When SiO2 (P42/mnm) is measured, the optical gap is 8.75 eV (single crystal, 290 K, optical absorption threshold). At the DFT-HSE06 level, fluorite-type SiO2 [Fm-3m] shows a calculated minimum vertical band gap of 3.589 eV.